{"formula": "Cs6V2Cl5F7", "sg": "P4/mmm, tetragonal", "xc": "r²SCAN+U", "mean atomic volume [Å³/atom]": 25}
{"formula": "RbAuF4", "sg": "Pm-3m, cubic", "xc": "DFT-r2SCAN", "mean atomic volume [Å³/atom]": 27, "measured": "RbAuF4 (I4/mcm): volume 18.86 Å³/atom (diffraction)"}
{"formula": "HfRhBi", "sg": "F-43m, cubic", "xc": "r²SCAN+D4", "mean atomic volume [Å³/atom]": 21}
{"formula": "MnBr2", "sg": "Ibam, orthorhombic", "xc": "r²SCAN+U+rVV10", "mean atomic volume [Å³/atom]": 31}
{"formula": "LaHSe", "sg": "P6_3/mmc, hexagonal", "xc": "DFT-PBE", "mean atomic volume [Å³/atom]": 20}
{"formula": "BeB6C", "sg": "C2/m, monoclinic", "xc": "DFT-r2SCAN", "mean atomic volume [Å³/atom]": 7}
{"formula": "ThNiP", "sg": "P6_3/mmc, hexagonal", "xc": "DFT-r2SCAN", "mean atomic volume [Å³/atom]": 18}
{"formula": "Tb2O2ICl", "sg": "P4mm, tetragonal", "xc": "optB86b-vdW", "mean atomic volume [Å³/atom]": 20}
{"formula": "PH2Cl", "sg": "P2_12_12_1, orthorhombic", "xc": "r²SCAN+D4", "mean atomic volume [Å³/atom]": 17}
{"formula": "ScZr3Co4", "sg": "Im-3m, cubic", "xc": "DFT-r2SCAN", "mean atomic volume [Å³/atom]": 16}
{"formula": "CsBaRhH6", "sg": "F-43m, cubic", "xc": "DFT-r2SCAN", "mean atomic volume [Å³/atom]": 16}
{"formula": "BiIrSe", "sg": "Pca21", "xc": "DFT-r2SCAN", "mean atomic volume [Å³/atom]": 21}
{"formula": "Y2Nb3Si4", "sg": "P2_1/c, monoclinic", "xc": "DFT-r2SCAN", "mean atomic volume [Å³/atom]": 18}
{"formula": "Cs2ZrF6", "sg": "P-3m1", "xc": "DFT-PBE", "mean atomic volume [Å³/atom]": 21, "measured": "volume 19.81 Å³/atom (diffraction)"}
{"formula": "MgPt(CN)2", "sg": "R-3m, rhombohedral", "xc": "DFT-r2SCAN", "mean atomic volume [Å³/atom]": 12}
{"formula": "Fe3O4", "sg": "P2/m, monoclinic", "xc": "r²SCAN+U", "mean atomic volume [Å³/atom]": 11, "measured": "volume 10.55 Å³/atom (diffraction)"}
{"formula": "Mn3IrSi", "sg": "P2_13, cubic", "xc": "DFT-r2SCAN", "mean atomic volume [Å³/atom]": 14}
{"formula": "U2Rh3Si5", "sg": "Ibam, orthorhombic", "xc": "DFT-r2SCAN", "mean atomic volume [Å³/atom]": 17}
{"formula": "RbNa3Pt2C4", "sg": "P2_1/m, monoclinic", "xc": "r²SCAN+rVV10", "mean atomic volume [Å³/atom]": 20}
{"formula": "HgFe2O4", "sg": "Fd-3m", "xc": "r²SCAN+U", "mean atomic volume [Å³/atom]": 12}
{"formula": "Mn2AsP", "sg": "P-6m2", "xc": "DFT-r2SCAN", "mean atomic volume [Å³/atom]": 16}
{"formula": "AgOCN", "sg": "P2_1/m, monoclinic", "xc": "optB86b-vdW", "mean atomic volume [Å³/atom]": 15, "measured": "volume 14.89 Å³/atom (diffraction)"}
{"formula": "NbVSi", "sg": "Pnma, orthorhombic", "xc": "DFT-r2SCAN", "mean atomic volume [Å³/atom]": 15}
{"formula": "Rb2DyCuSe3", "sg": "P63/mmc", "xc": "DFT-r2SCAN", "mean atomic volume [Å³/atom]": 29}
{"formula": "Sc2MgHf6", "sg": "C2/m, monoclinic", "xc": "DFT-r2SCAN", "mean atomic volume [Å³/atom]": 23}
{"formula": "ErPt2Si", "sg": "Pnma, orthorhombic", "xc": "DFT-PBE", "mean atomic volume [Å³/atom]": 17}
{"formula": "BiFeO3", "sg": "P2/c, monoclinic", "xc": "DFT-r2SCAN", "mean atomic volume [Å³/atom]": 17, "measured": "BiFeO3 (R3c): volume 12.40 Å³/atom (10 K, diffraction)"}
{"formula": "PbP2O6", "sg": "P-1, triclinic", "xc": "r²SCAN+rVV10", "mean atomic volume [Å³/atom]": 15, "measured": "PbP2O6 (P21/c): volume 13.91 Å³/atom (diffraction)"}
{"formula": "β-Mn2V2O7", "sg": "C2/m, monoclinic", "xc": "DFT-PBE", "mean atomic volume [Å³/atom]": 13, "measured": "volume 12.85 Å³/atom (diffraction)"}
{"formula": "Co2TiIn", "sg": "Fm-3m, cubic", "xc": "DFT-r2SCAN", "mean atomic volume [Å³/atom]": 14}
{"formula": "Li3Lu2As3", "sg": "R-3m, rhombohedral", "xc": "r²SCAN+rVV10", "mean atomic volume [Å³/atom]": 18}
{"formula": "Cl2O4", "sg": "P2_1, monoclinic", "xc": "r²SCAN+D4", "mean atomic volume [Å³/atom]": 17}